intermetallic W2CoAg (space group No. 25) was studied in mTASK, where its mean density of states in a window of roughly ±0.2 eV centred on E_F equals 0.725 states/eV per atom and its average band velocity magnitude at E_F equals 3.575 10⁵ m/s. Within HISS+SOC, LaZnGa (space group Ima2) is found to have a mean density of states in a window of roughly ±0.2 eV centred on E_F of 0.286 states/eV per atom. Within PBEsol, D03 Fe3Ge (+2% biaxial strain in the (110) plane, other dimensions held) is found to have a mean density of states in a window of roughly ±0.2 eV centred on E_F of 0.818 states/eV per atom, an average band velocity magnitude at E_F of 2.846 10⁵ m/s, a spin polarization near E_F of -21.33 %, a maximum atom-resolved spin moment of 2.545 μ_B and a mean in-plane stress σ_∥ (positive = tensile) of 8.884 GPa. Experimentally, unstrained Fe3Ge (Pm-3m) has an ordered moment of 2.2 μB (for Fe, by magnetisation measurements). intermetallic Y2ZrIr3 (space group No. 123) was studied in BLYP, where its mean density of states in a window of roughly ±0.2 eV centred on E_F equals 0.501 states/eV per atom. Within PBEsol, ZrCu3S4 (zirconium copper sulfide) (space group No. 215) (-0.5% biaxial strain in the (001) plane) is found to have a mean density of states in a window of roughly ±0.2 eV centred on E_F of 0.949 states/eV per atom, a total energy per atom referenced to zero strain of 0.514 meV per atom and a mean in-plane stress σ_∥ (positive = tensile) of -0.491 GPa. Within HSE06, intermetallic YIr2Zn3 (space group No. 191) is found to have a mean density of states in a window of roughly ±0.2 eV centred on E_F of 0.563 states/eV per atom. Within PBEsol, HgZnSeTe (space group No. 31) is found to have a mean density of states in a window of roughly ±0.2 eV centred on E_F of 0.020 states/eV per atom. TaFeAs (tantalum iron arsenide) (space group No. 189) was studied in PBEsol, where its mean density of states in a window of roughly ±0.2 eV centred on E_F equals 0.696 states/eV per atom, its spin polarization near E_F equals 20.03 %, its G_VRH equals 98.75 GPa, its E_Hill equals 260.7 GPa, its stiffness matrix element C11 equals 370.1 GPa and its stiffness matrix element C12 equals 169.7 GPa. Within rMS-RPBEl, intermetallic HfTiRh6 (space group No. 123) is found to have a mean density of states in a window of roughly ±0.2 eV centred on E_F of 0.845 states/eV per atom. ZnHg2SSe2 (space group P3m1) was studied in r2SCAN, where its mean density of states in a window of roughly ±0.2 eV centred on E_F equals 0.417 states/eV per atom. Bi2AsSeCl (space group No. 119) (at 1 GPa) was studied in PBEsol, where its mean density of states in a window of roughly ±0.2 eV centred on E_F equals 0.125 states/eV per atom. Within PBEsol, intermetallic FeZn6 (space group No. 225) (+1% biaxial strain in the (111) plane) is found to have a mean density of states in a window of roughly ±0.2 eV centred on E_F of 0.303 states/eV per atom, a spin polarization near E_F of 28.02 %, a magnetocrystalline anisotropy energy (positive for an easy axis) of 0.001 meV per atom, a magnetocrystalline anisotropy constant K (K > 0 for an easy axis) of 0.012 MJ/m³, an orbital magnetic moment μ_L of the most magnetic species of 0.033 μ_B and a total energy per atom referenced to zero strain of 1.674 meV per atom.